Li4CoCuIn2 in R3m | PBEsol (remark: doubtful) | highest spin magnetic moment among all atomic sites: 0.262 μB
FeNiB$_2$ in Pmn2$_1$, (010) surface plane, 15.3 Å film | r²SCAN | work function Φ: 4.41 eV
Cs2NbF6 in P-3m1, neutral Cs vacancy, 27-atom cell | LAK (remark: doubtful) | density of states within about 0.4 eV of the Fermi energy: 0.457 states/eV per atom
TiSi, (100) film, about 10 Å thick, with Al for the outermost Si | PW91 | density of states within about 0.2 eV of the Fermi energy: 0.686 states/eV per atom
Sc2Ge2S5, sheet | revPBE | calculated width of the largest electronic gap close to E$_F$: 1.127 eV | calculated ε(lowest unoccupied) − ε(highest occupied): 1.127 eV
BN in P-6m2 | LDA | calculated band-gap energy: 4.20 eV [measured: optical gap 6.04 eV (deep-UV cryogenic micro-photoluminescence of the exciton)]
Ru$_3$Ga in P6$_3$/mmc | PBE | density of states within about 0.2 eV of the Fermi energy: 1.429 states/eV per atom
NaLi$_3$Nb$_4$O$_{12}$ in C2 | r²SCAN | highest phonon frequency at q = 0 for the cell used in the calculation: 828.8 cm⁻¹